First-principles data

In2PAs (space group P-4m2), +4.5% uniaxial strain along [001], other dimensions held
functional: GGA-PBEsol
minimum optical phonon frequency ω$_{min}$ at the Γ point (imaginary modes negative): 61.74 cm⁻¹

rutile F$_{2}$Mg, ε_[100] = -3%, uniaxial
functional: WC
theoretical minimum direct band gap: 6.786 eV
experimental value: unstrained F2Mg (P42/mnm): optical gap 11.8 eV (single crystal, approximate one-photon absorption edge)

Ge$_{3}$N$_{4}$ (space group I-43d, No. 220)
functional: WC
remark: doubtful: it includes the strain energy of another functional's geometry
ΔH$_{f}$: -0.10 eV per atom
experimental value: Ge3N4 (phase not stated): formation enthalpy -61.9 kJ/mol (298 K)

MoO2Br2, sheet, +0.5% biaxial strain in its plane
functional: GGA-PBE
theoretical energy gap: 1.51 eV

OSn (space group Pmn2$_{1}$, No. 31), ε_[001] = +1%, uniaxial
functional: rSCAN
hole effective mass (harmonic mean over directions): 0.853 m0

BiMgNa (space group P4/nmm, No. 129)
functional: GW (G₀W₀@PBE)
theoretical energy gap: 0.68 eV

Co3O4 (space group Fd-3m), +1.6% biaxial strain in the (111) plane
functional: GGA-PBEsol
largest on-site spin moment: 2.198 Bohr magnetons
average of the two in-plane principal stresses (tension taken as positive): 5.523 GPa
experimental value: unstrained Co3O4 (normal spinel, Fd-3m): ordered moment 3.02 μB (for Co)

Al$_{2}$CoRu (space group P4/mmm, No. 123)
functional: GGA-PBEsol
density of states N(E) averaged over approximately E$_{F}$ ± 0.2 eV: 0.582 states/eV per atom
Fermi-surface average of v$_{F}$: 3.717 10⁵ m/s

Al$_{4}$N$_{3}$P (space group P-43m, No. 215)
functional: GGA-PBEsol
ΔH$_{f}$: -0.95 eV per atom

B$_{8}$LaThW$_{2}$ (space group Amm2, No. 38), (001) biaxial strain, ε = -1.5%
functional: r²SCAN
a-axis lattice constant: 3.691 angstrom
cell length b: 7.444 angstrom
unit-cell parameter c: 9.792 angstrom
crystallographic density D$_{x}$: 10.19 g/cm^3
mean distance to the closest neighbouring atom: 2.049 angstrom
shortest bond length from B to its first coordination sphere: 1.744 angstrom

Ag$_{2}$CuGa (space group P4/mmm, No. 123), external pressure of 16 GPa
functional: AM05
density of states N(E) averaged over approximately E$_{F}$ ± 0.2 eV: 0.277 states/eV per atom

CdSSeZn (space group P3m1, No. 156)
functional: GGA-PBEsol
minimum optical phonon frequency ω$_{min}$ at the Γ point (imaginary modes negative): 46.76 cm⁻¹